{"formula": "CrMnSb2", "sg": "Pnnm", "case": "on the lattice of CrMnAs2", "xc": "PBEsol", "magnetic moment [μB/atom]": 0.96}
{"formula": "Ba3AsPO8", "sg": "R3m", "case": "+4.5% [0001] uniaxial strain", "xc": "PET-OMat-S (machine-learned potential)", "strain-induced change in total energy [meV/atom]": 8.959, "axial stress under uniaxial loading (tensile positive) [GPa]": 3.725}
{"formula": "HfTiS4", "sg": "P-4m2", "xc": "MACE-MPA-0 (machine-learned potential)", "lowest zone-center optical phonon frequency (negative if imaginary) [1/cm]": 24.41}
{"formula": "AgPbAs", "sg": "P4_2/mmc", "case": "pressure: 6 GPa", "xc": "revPBE", "DOS near EF (about ±0.2 eV) [states/eV per atom]": 0.255}
{"formula": "PdCoNi6", "sg": "P4/mmm", "xc": "PBEsol", "DOS near EF (about ±0.2 eV) [states/eV per atom]": 1.382, "spin polarization near the Fermi level [%]": -74.56, "largest on-site spin moment [μB]": 1.771}
{"formula": "AlInPSb", "sg": "Pmm2", "xc": "GW (G0W0 from PBEsol)", "theoretical Eg [eV]": 0.77}
{"formula": "CdZnSSe", "sg": "Pmm2", "xc": "MACE-MPA-0 (machine-learned potential)", "formation energy from the elements [eV/atom]": -0.69}
{"formula": "InGaSe2", "case": "sheet", "xc": "PBEsol+D3", "remark": "doubtful", "CBM depth below vacuum [eV]": 4.28}
{"formula": "calcite-type GaBO3", "sg": "R-3c", "measured": "volume 8.53 Å³/atom (100 K, diffraction)", "xc": "PBEsol", "mean atomic volume [A^3/atom]": 8.6}
{"formula": "HfSnTe4", "sg": "P-3m1", "xc": "PBE+D3(BJ)", "density ρ [g/cm³]": 7.444, "mean nearest-neighbour (NN) spacing [Å]": 2.909, "cell parameter a [Å]": 3.991, "unit cell dimension c [Å]": 13.06, "⟨dNN⟩ (Te site, 3-fold coordination) [Å]": 2.909}
{"formula": "ZrNbCN", "sg": "P4/mmm", "case": "-1.5% uniaxial strain along [001]", "xc": "CHGNet 0.3.0 (machine-learned potential)", "remark": "without LO-TO splitting", "highest Γ-point phonon frequency [1/cm]": 497}
{"formula": "Mg2ZnO3", "sg": "P-3m1", "case": "-2.4% uniaxial strain along [0001]", "xc": "PBE", "εs": 14.5}
{"formula": "PbSi5C6", "sg": "P3m1", "xc": "GLLB-SC", "mh* (harmonic average over directions) [m_e]": 0.507}
{"formula": "GaSc2H9", "sg": "P-3m1", "xc": "PBE", "average electron effective mass [m_e]": 1.20}
{"formula": "MoSeTe", "case": "sheet", "xc": "PBE", "average electron effective mass [m_e]": 0.61}
{"formula": "InGa6AlN8", "sg": "P-42m", "case": "+2.4% biaxial strain in (001), no Poisson relaxation", "xc": "HSE06@PBE", "theoretical Eg [eV]": 2.22}
{"formula": "SnPt3SSe7", "sg": "P3m1", "xc": "LDA", "DOS near EF (about ±0.4 eV) [states/eV per atom]": 0.235}
{"formula": "L11 PtPd", "sg": "R-3m", "case": "-1% biaxial strain in the (0001) plane", "xc": "PBEsol", "theoretical Eg [eV]": 0.00}
{"formula": "In3GaO6", "sg": "R3", "case": "-0.8% equibiaxial strain in (10-10)", "xc": "PBEsol", "strain-induced change in total energy [meV/atom]": 1.389, "average of the two in-plane principal stresses (tension taken as positive) [GPa]": -2.070}
{"formula": "In2Ga2SeTe3", "sg": "Fmm2", "case": "+1.2% equibiaxial strain in (001)", "xc": "PBE", "remark": "doubtful", "unit cell dimension c [Å]": 11.98, "lattice strain perpendicular to the (001) planes [%]": -0.806}
{"formula": "Zr4AlN3", "sg": "P6_3/mmc", "xc": "PBE", "remark": "without LO-TO splitting", "highest Γ-point phonon frequency [1/cm]": 517}
{"formula": "BaMnSO2", "sg": "P4/mmm", "xc": "PET-OMat-S (machine-learned potential)", "bulk modulus K [GPa]": 68}
{"formula": "InSbSeTe2", "sg": "Imm2", "case": "+1.2% biaxial strain in the (001) plane", "xc": "PBEsol", "DOS near EF (about ±0.2 eV) [states/eV per atom]": 0.440, "strain-induced change in total energy [meV/atom]": 2.163, "average of the two in-plane principal stresses (tension taken as positive) [GPa]": 1.009}
{"formula": "LaIrGe", "sg": "I4_1md", "xc": "r²SCAN", "c33 [GPa]": 198.9, "c44 [GPa]": 19.03, "νH": 0.389, "longitudinal acoustic velocity (polycrystalline average) [km/s]": 3.929, "isotropic aggregate VS [km/s]": 1.677, "elastic Debye temperature θD [K]": 199.3}
{"formula": "InGa3Se4", "sg": "Cm", "case": "+0.8% equibiaxial strain in (100)", "xc": "r2SCAN+D3(BJ)", "theoretical Eg [eV]": 0.97}
{"formula": "ZnSiO3", "sg": "R3c", "xc": "PBEsol", "average electron effective mass [m_e]": 0.32}
{"formula": "GeSi4C4Sn", "sg": "P3m1", "xc": "GFN1-xTB (tight binding)", "c33 [GPa]": 334.8, "c44 [GPa]": 60.06}
{"formula": "Cr3AlN", "sg": "Pm-3m", "xc": "PBEsol", "lowest zone-center optical phonon frequency (negative if imaginary) [1/cm]": 145.9}
{"formula": "Ba2HfO4", "sg": "I4/mmm", "xc": "HSE06@PBE", "theoretical Eg [eV]": 4.98}
{"formula": "In3PAs2", "sg": "C222_1", "xc": "SCAN", "remark": "doubtful: it includes the strain energy of another functional's geometry", "relative energy E_rel (reference: I-4m2 ordering) [meV/atom]": -2.331}
{"formula": "cubic CuCr2O4", "xc": "PBEsol", "remark": "doubtful", "DOS near EF (about ±0.4 eV) [states/eV per atom]": 0.513, "spin polarization near the Fermi level [%]": 98.24}
{"formula": "Pb2TiTaO6", "sg": "P4/mmm", "case": "-0.8% uniaxial strain along [110]", "xc": "SCAN", "remark": "doubtful", "magnetic moment [μB/atom]": 0.07}